Simulation summary

As measured, TaRh3 (Pm-3m) has a volume of 14.38 Å³/atom (diffraction). DFT (r2SCAN) gives L12 TaRh3 [Pm-3m] an atomic volume of 14.5 Å^3/atom.

r²SCAN+D3(BJ)-ATM gives ZrTa2N [P4/nmm] an atomic volume of 15.3 Å^3/atom.

DFT (r2SCAN) predicts that Al₃CuPt₂ [P4/mmm, tetragonal] has an atomic volume of 13.9 Å^3/atom.

MACE-MPA-0 (machine-learned potential) predicts that MgPd₄Pt₄ [I4/mmm, tetragonal] has an atomic volume of 15.5 Å^3/atom.

DFT (r2SCAN) gives FePt₂ [P6̄2m, hexagonal] an atomic volume of 14.4 Å^3/atom.

DFT (r2SCAN) gives Ag₂SSe₅Ta₂ [Cm, monoclinic] an atomic volume of 21.0 Å^3/atom.

DFT (r2SCAN) gives BZr₂ [R3m, rhombohedral] an atomic volume of 17.1 Å^3/atom.

DFT (r2SCAN) predicts that Au₃Ni [P4/mmm, tetragonal] has an atomic volume of 15.7 Å^3/atom.

Stillinger-Weber (force field) gives Hg₂S₃SeZn₂ [Pm, monoclinic] an atomic volume of 23.1 Å^3/atom.

rVV10 gives CrF₆Ge₂ [P1̄, triclinic] an atomic volume of 16.0 Å^3/atom.

DFT (r2SCAN) predicts that BO₃Tl [R3̄c, rhombohedral] has an atomic volume of 11.6 Å^3/atom.

DFT (r2SCAN) predicts that SrLaCu2As2 [P-3m1] has an atomic volume of 21.9 Å^3/atom.

DFT (r2SCAN) predicts that ScAu2Zn [Fm-3m] has an atomic volume of 17.4 Å^3/atom.

SevenNet-0 (machine-learned potential) gives Rh₃Ti₂Y [P4/mmm, tetragonal] an atomic volume of 16.9 Å^3/atom.

PET-OMat-S (machine-learned potential) gives Cr₂La₃N₆ [I4/mmm, tetragonal] an atomic volume of 13.5 Å^3/atom.

HSE12 gives Au₃Na₂RbSb₂ [R3̄m, rhombohedral] an atomic volume of 27.7 Å^3/atom.

optPBE-vdW gives HfSe₄Ti [C2/m, monoclinic] an atomic volume of 24.7 Å^3/atom.

MACE-MPA-0 (machine-learned potential) gives Y6MnSn2 [P-62m] an atomic volume of 28.2 Å^3/atom.

DFT (PBEsol) predicts that Co₂Ni₃Pt [Pm, monoclinic] has an atomic volume of 11.3 Å^3/atom.

DFT (r2SCAN) gives LaFeCoB2 [I-4m2] an atomic volume of 13.4 Å^3/atom.

GAM gives AlAs₂In₃NP [Pmm2, orthorhombic] an atomic volume of 24.0 Å^3/atom.

PET-OMAD-S (machine-learned potential) predicts that PtRhScY [P4mm, tetragonal] has an atomic volume of 18.3 Å^3/atom.

PET-OMat-S (machine-learned potential) predicts that Ge₂NbNi [P4/nmm, tetragonal] has an atomic volume of 15.1 Å^3/atom.

DFT-LDA gives Cd8S6TeSe [Pm] an atomic volume of 25.5 Å^3/atom.

DFT (PBEsol) predicts that Au₄Ca₅Ge [P4/mmm, tetragonal] has an atomic volume of 22.8 Å^3/atom.

DFT-LDA gives Ge₂Te₃ [R3̄m, rhombohedral] an atomic volume of 25.8 Å^3/atom.

DFT (PBEsol) predicts that CuSi₂Zr [P4/nmm, tetragonal] has an atomic volume of 15.1 Å^3/atom.

DFT (PBEsol) gives Hf₂ScSi₂ [P4/mbm, tetragonal] an atomic volume of 17.8 Å^3/atom.

DFT (r2SCAN) gives AlKTe₂ [C2/c, monoclinic] an atomic volume of 37.3 Å^3/atom.

DFT (PBEsol) gives Ca2FeReO6 [P21/c] (remark: doubtful) an atomic volume of 11.2 Å^3/atom.

DFT (PBEsol) gives MnRh3Ga2 [P-3m1] an atomic volume of 13.4 Å^3/atom.

MACE-MPA-0 (machine-learned potential) gives SrCaNiZn [R3m] an atomic volume of 29.5 Å^3/atom.